Computed values

HSE06 predicts that Ca2Cd2As2S (No. 166) has a calculated smallest direct gap of 1.77 eV and a calculated fundamental gap including spin–orbit effects of 1.67 eV.
PBE0 gives Cs2NaGaF6 (Fm-3m) a calculated smallest direct gap of 9.19 eV and a density of 4.68 g/cc.
HSE06 gives CuGa3P2S2 (No. 115) a calculated smallest direct gap of 1.88 eV.
HSE06 gives CuCd2GaS4 (I-42m) a calculated smallest direct gap of 1.90 eV and a calculated fundamental gap including spin–orbit effects of 1.89 eV.
HSE06 gives BaBi2Se4 (No. 166) a calculated smallest direct gap of 1.13 eV.
HSE06 predicts that Al8CO4N4 (No. 143) has a calculated smallest direct gap of 4.82 eV.
HSE06 predicts that cadmium monosulfide (CdS) (No. 12) has a calculated smallest direct gap of 2.16 eV. In experiments on CdS (P63mc), the band gap is 2.42 eV (bulk).
HSE06 gives Y2Zr4O11 (No. 8) a calculated smallest direct gap of 5.81 eV and a calculated fundamental gap including spin–orbit effects of 5.62 eV.
HSE06 predicts that GaCrO3 (No. 148) has a calculated smallest direct gap of 5.14 eV, a density of 5.84 g/cc and an energy relative to the most stable decomposition products of 24 meV atom⁻¹.
r2SCAN gives Ge3As4O12 (No. 220) a calculated smallest direct gap of 4.67 eV.
HSE06+D3 predicts that Li2Ca5(CO3)6·2H2O (Pc) has a calculated smallest direct gap of 6.68 eV, a density of 2.50 g/cc and an energy relative to the most stable decomposition products of 31 meV atom⁻¹.
HSE06 gives Ru3BiSb5 (No. 4) a calculated smallest direct gap of 0.71 eV.
r2SCANh predicts that LiZn5V5O17(SO4) (No. 1) has a calculated smallest direct gap of 3.75 eV and an energy relative to the most stable decomposition products of 26 meV atom⁻¹.
r2SCAN gives MgAl2O4 spinel (Fd-3m) a calculated smallest direct gap of 6.24 eV.
r2SCAN+rVV10 gives RbAsS6 (Pmn21) a calculated smallest direct gap of 2.21 eV.
HSE06 gives SrPdSn2O6 (No. 65) a calculated smallest direct gap of 2.92 eV.
HSE06 predicts that gadolinium hydride oxide (GdHO) (No. 129) has a calculated smallest direct gap of 3.41 eV and a calculated fundamental gap including spin–orbit effects of 2.69 eV.
r2SCAN+rVV10 gives rock-salt RbF (Fm-3m) a calculated smallest direct gap of 6.49 eV. Measurements on it find a band gap of 10.3 eV.
HSE06 gives Be49C17N10 (No. 216) a calculated smallest direct gap of 3.10 eV.
r2SCAN+rVV10 gives ilmenite-type CuVO3 (No. 148) a calculated smallest direct gap of 0.74 eV.
HSE06 gives Ni3Al4O9 (No. 12) a calculated smallest direct gap of 4.85 eV.
HSE06 gives InAsSe3 (No. 36) a calculated smallest direct gap of 1.63 eV and a calculated fundamental gap including spin–orbit effects of 1.05 eV.
HSE06 gives LiBaCuSnS4 (No. 82) a calculated smallest direct gap of 2.42 eV.
HSE06 predicts that Cs2NaGdH6 (No. 225) has a calculated smallest direct gap of 3.69 eV.
HSE06 predicts that InAs3O9 (No. 33) has a calculated smallest direct gap of 4.78 eV and a calculated fundamental gap including spin–orbit effects of 4.71 eV.
HSE06 gives CrB2O6 (No. 121) a calculated smallest direct gap of 2.53 eV.
HSEsol predicts that Ca3Al2O5F2 (No. 139) has a calculated smallest direct gap of 6.44 eV, a density of 3.69 g/cc and an energy relative to the most stable decomposition products of 47 meV atom⁻¹.
HSE06 gives CuZn2AlSe4 (No. 121) a calculated smallest direct gap of 2.19 eV, a density of 4.95 g/cc and an energy relative to the most stable decomposition products of 1 meV atom⁻¹.
HSE06 predicts that KGdCuWO6 (P1) has a calculated smallest direct gap of 3.73 eV, a density of 7.24 g/cc and an energy relative to the most stable decomposition products of 80 meV atom⁻¹.
HSE06 predicts that La4Zn3O9 (No. 62) has a calculated smallest direct gap of 3.43 eV.
HSE06 predicts that Zn4PS2Br (I-4) has a calculated smallest direct gap of 3.03 eV and a calculated fundamental gap including spin–orbit effects of 2.99 eV.
HSEsol gives Bi2TeO6 (No. 19) a calculated smallest direct gap of 4.01 eV, a calculated fundamental gap including spin–orbit effects of 3.29 eV and a density of 7.99 g/cc.